Y6AsN2S2 (C2/m, No. 12) by r²SCAN → volume 20.4 Å³ per atom
Ca2AgZn5 (P21/m), neutral Ag interstitial, 32-atom cell, from the pure elements by r²SCAN → ΔEf 0.42 eV
ZnRh3Hf4 (I4/mmm, No. 139), iridium atom occupying a rhodium lattice site (14-fold site), 1 in 12 by r²SCAN → electronic DOS in a window of about ±0.4 eV centered on the Fermi energy 0.617 states/eV per atom
(100) ordered CdSe0.5Te0.5 surface (P4/nmm, No. 129), 6.2 Å film by HSE06 → E_vac − EF 4.91 eV
Zn5Pd2Ir (I4/mmm, No. 139), neutral iridium-site vacancy, 32-atom cell by r²SCAN+SOC → electronic DOS in a window of about ±0.4 eV centered on the Fermi energy 0.295 states/eV per atom
(100) SnGa8 surface (I4/mmm, No. 139), 8.7 Å film by LDA → E_vac − EF 4.27 eV
LaF3 (P-3c1), Br substituting for F (next to 8 F and 4 La), 1 in 18 by HSE12s → calculated widest band gap in the vicinity of the Fermi level 7.650 eV, calculated energy gap between occupied and unoccupied states 7.650 eV; vs measured: undoped LaF3 (P-3c1): band gap = 11.2 eV (at an unstated temperature)
Hf2VS3Se3 (Cm), sheet, 2 layers by LDA → magnetic moment per atom 0.12 μB/atom
PdAl3 (Pnma), (100) surface, 13.4 Å film by r²SCAN+D3(BJ) (remark: doubtful) → electronic DOS in a window of about ±0.2 eV centered on the Fermi energy 0.325 states/eV per atom
(11-20) Ta2BaO6 surface (P-31m, No. 162), 10.7 Å film by BEEF-vdW → electron affinity 3.29 eV
Pt3RuLa2P4 (P-4m2, No. 115), scandium atom occupying a lanthanum lattice site, 1 in 8 by r²SCAN → electronic DOS in a window of about ±0.4 eV centered on the Fermi energy 0.425 states/eV per atom
Pd6Pt6S23Cl (Cm, No. 8) by rVV10 → calculated widest band gap in the vicinity of the Fermi level 0.267 eV, calculated energy gap between occupied and unoccupied states 0.000 eV
Rh5Cr2, (001)-oriented film, about 10 Å thick ({11-23} on the underlying hexagonal axes) by r²SCAN (remark: doubtful) → electronic DOS in a window of about ±0.2 eV centered on the Fermi energy 1.056 states/eV per atom, spin polarisation in the vicinity of the Fermi level 34.96 %, max. atomic spin moment ms 3.412 Bohr magnetons
(0001) PdCo surface (R-3m, No. 166), 8.4 Å film by r²SCAN (remark: doubtful: it includes the strain energy of another functional's geometry) → specific surface energy 1.19 J/m2
BiCd2AsO6 (Cmc21, No. 36), neutral interstitial cadmium, 40-atom cell by LDA → calculated widest band gap in the vicinity of the Fermi level 1.115 eV, calculated energy gap between occupied and unoccupied states 0.714 eV
Nb2ZrMgO8 (P2, No. 3), lutetium atom occupying a zirconium lattice site, 1 in 4 by PBEsol → energy of substitution 2.28 eV
V3Ti3W2Si8 (Pmm2, No. 25), zirconium atom occupying a tungsten lattice site (next to 6 Si, 2 Ti and 4 W), 1 in 4 by PBEsol → energy of substitution -0.28 eV
δ-AlLiO2 by HSE06 → calculated band gap 8.13 eV
Zn2Mg3Sr4, (110)-oriented film, about 8 Å thick (on the ordered crystal's own axes) by mBEEF → electronic DOS in a window of about ±0.2 eV centered on the Fermi energy 0.924 states/eV per atom
(10-10) Al3AgLa3Ge2 surface (P-62m, No. 189), 6.3 Å film by SevenNet-0 (machine-learned potential) → specific surface energy 0.82 J/m2
SnNi4Y2Ge3 (P-4m2, No. 115), neutral interstitial germanium, 30-atom cell, from the pure elements by PBEsol → ΔEf 2.03 eV
MnSr2Si2O7 (P-421m, No. 113), neutral oxygen-site vacancy (site 1 of 3), 48-atom cell by HSE12s → calculated widest band gap in the vicinity of the Fermi level 4.566 eV, calculated energy gap between occupied and unoccupied states 4.566 eV, total magnetic moment per cell 20 Bohr magnetons, max. atomic spin moment ms 4.322 Bohr magnetons
MoSrF6 (I4/m, No. 87) by r²SCAN → spin polarisation in the vicinity of the Fermi level 100 %, max. atomic spin moment ms 1.741 Bohr magnetons
WTi2 (P21/m, No. 11) by PBEsol → electronic DOS in a window of about ±0.2 eV centered on the Fermi energy 1.389 states/eV per atom